{"formula": "LaAgAlIn", "sg": "F-43m", "xc": "MACE-MPA-0 (machine-learned potential)", "aggregate compressional wave velocity VP [km s⁻¹]": 3.460, "polycrystalline shear wave velocity [km s⁻¹]": 1.576, "ΘD (elastic) [K]": 185.3}
{"formula": "Ti3Al", "sg": "I4/mmm", "xc": "PBEsol", "aggregate compressional wave velocity VP [km s⁻¹]": 6.922, "polycrystalline shear wave velocity [km s⁻¹]": 3.942, "ΘD (elastic) [K]": 516.3, "experiment": "Ti0.75Al0.25 (alloy, α2): Debye temperature = 495 K (calorimetric, low-temperature calorimetry)"}
{"formula": "Sr3AlO", "sg": "Pm-3m", "xc": "SevenNet-l3i5 (machine-learned potential)", "aggregate compressional wave velocity VP [km s⁻¹]": 4.301, "polycrystalline shear wave velocity [km s⁻¹]": 2.421, "ΘD (elastic) [K]": 263.7}
{"formula": "barium silicide BaSi₂", "sg": "P4₃32", "xc": "PBEsol", "aggregate compressional wave velocity VP [km s⁻¹]": 4.926, "polycrystalline shear wave velocity [km s⁻¹]": 2.846, "ΘD (elastic) [K]": 323.3, "experiment": "BaSi2 (Pnma): longitudinal speed of sound = 4.1 km/s (measured sound velocity), Debye temperature = 260 K"}
{"formula": "AlInWO6", "sg": "P312", "xc": "PBEsol", "aggregate compressional wave velocity VP [km s⁻¹]": 7.347, "polycrystalline shear wave velocity [km s⁻¹]": 4.152, "ΘD (elastic) [K]": 627.5}
{"formula": "strontium nickel oxide Sr₂NiO₃", "sg": "Immm", "xc": "PBEsol", "aggregate compressional wave velocity VP [km s⁻¹]": 6.037, "polycrystalline shear wave velocity [km s⁻¹]": 3.471, "ΘD (elastic) [K]": 478.5}
{"formula": "Rb₂SScSe₃Y", "sg": "Pm", "xc": "PBEsol", "aggregate compressional wave velocity VP [km s⁻¹]": 4.220, "polycrystalline shear wave velocity [km s⁻¹]": 2.454, "ΘD (elastic) [K]": 269.1}
{"formula": "intermetallic TiNbVW", "sg": "F4̄3m", "xc": "PET-OMAD-S (machine-learned potential)", "aggregate compressional wave velocity VP [km s⁻¹]": 4.556, "polycrystalline shear wave velocity [km s⁻¹]": 1.700, "ΘD (elastic) [K]": 230.5}
{"formula": "BN₃Ti₄", "sg": "Pm3̄m", "xc": "PET-MAD-S 1.6 (machine-learned potential)", "aggregate compressional wave velocity VP [km s⁻¹]": 9.763, "polycrystalline shear wave velocity [km s⁻¹]": 5.861, "ΘD (elastic) [K]": 897.3}
{"formula": "hafnium titanium tantalum silicide HfTiTa₆Si₄", "sg": "Amm2", "xc": "HSE06", "aggregate compressional wave velocity VP [km s⁻¹]": 5.619, "polycrystalline shear wave velocity [km s⁻¹]": 3.265, "ΘD (elastic) [K]": 426.5}
{"formula": "AsB₃PSb", "sg": "Imm2", "xc": "PBEsol", "aggregate compressional wave velocity VP [km s⁻¹]": 7.564, "polycrystalline shear wave velocity [km s⁻¹]": 4.789, "ΘD (elastic) [K]": 647.3}
{"formula": "titanium indium oxide Ti₆In₂O", "sg": "Fm3̄m", "xc": "LDA", "aggregate compressional wave velocity VP [km s⁻¹]": 5.927, "polycrystalline shear wave velocity [km s⁻¹]": 2.993, "ΘD (elastic) [K]": 403.6}
{"formula": "lithium hafnium iridium germanide LiHfIrGe", "sg": "F4̄3m", "xc": "PET-MAD-S 1.6+D3(BJ) (machine-learned potential)", "aggregate compressional wave velocity VP [km s⁻¹]": 4.352, "polycrystalline shear wave velocity [km s⁻¹]": 2.150, "ΘD (elastic) [K]": 291.3}
{"formula": "scandium platinum arsenide ScPtAs", "sg": "F4̄3m", "xc": "PET-OMAD-S (machine-learned potential)", "aggregate compressional wave velocity VP [km s⁻¹]": 4.438, "polycrystalline shear wave velocity [km s⁻¹]": 2.223, "ΘD (elastic) [K]": 278.7}
{"formula": "beryllium magnesium cadmium selenide Be₃MgCd₂Se₆", "sg": "C2", "xc": "PBEsol", "aggregate compressional wave velocity VP [km s⁻¹]": 4.525, "polycrystalline shear wave velocity [km s⁻¹]": 2.358, "ΘD (elastic) [K]": 281.8}
{"formula": "As₂B₄GaP₂Sb", "sg": "P1", "xc": "PET-OMAD-S (machine-learned potential)", "aggregate compressional wave velocity VP [km s⁻¹]": 6.935, "polycrystalline shear wave velocity [km s⁻¹]": 4.208, "ΘD (elastic) [K]": 562.0}
{"formula": "Ge₂MoSi₂W", "sg": "Cm", "xc": "PBEsol", "aggregate compressional wave velocity VP [km s⁻¹]": 6.754, "polycrystalline shear wave velocity [km s⁻¹]": 4.242, "ΘD (elastic) [K]": 575.8}
{"formula": "AlIn3AsSb3", "sg": "Cm", "xc": "PET-OMat-S (machine-learned potential)", "aggregate compressional wave velocity VP [km s⁻¹]": 3.749, "polycrystalline shear wave velocity [km s⁻¹]": 2.082, "ΘD (elastic) [K]": 215.3}
{"formula": "Au₂Cs₂Se₃TeZn₂", "sg": "Cm", "xc": "PBEsol", "aggregate compressional wave velocity VP [km s⁻¹]": 2.216, "polycrystalline shear wave velocity [km s⁻¹]": 1.121, "ΘD (elastic) [K]": 121.2}
{"formula": "intermetallic TiTaMoAl", "sg": "F4̄3m", "xc": "PET-OMAD-S (machine-learned potential)", "aggregate compressional wave velocity VP [km s⁻¹]": 5.015, "polycrystalline shear wave velocity [km s⁻¹]": 2.213, "ΘD (elastic) [K]": 295.7}
{"formula": "CsKSb2O4", "sg": "C2", "xc": "PBEsol", "remark": "doubtful: it relaxed to a cell whose proportions differ from the given one's by over 8%", "aggregate compressional wave velocity VP [km s⁻¹]": 2.731, "polycrystalline shear wave velocity [km s⁻¹]": 1.520, "ΘD (elastic) [K]": 179.4}
{"formula": "La4Ga4O4Se3S5", "sg": "Pm", "xc": "HSE06", "aggregate compressional wave velocity VP [km s⁻¹]": 4.764, "polycrystalline shear wave velocity [km s⁻¹]": 2.552, "ΘD (elastic) [K]": 317.0}
{"formula": "magnesium hafnium titanium oxide Mg₂HfTiO₆", "sg": "R3", "xc": "HISS", "aggregate compressional wave velocity VP [km s⁻¹]": 7.602, "polycrystalline shear wave velocity [km s⁻¹]": 4.289, "ΘD (elastic) [K]": 646.3}
{"formula": "intermetallic ZrNbW₄", "sg": "F4̄3m", "xc": "PET-OMAD-S (machine-learned potential)", "aggregate compressional wave velocity VP [km s⁻¹]": 4.840, "polycrystalline shear wave velocity [km s⁻¹]": 2.401, "ΘD (elastic) [K]": 308.3}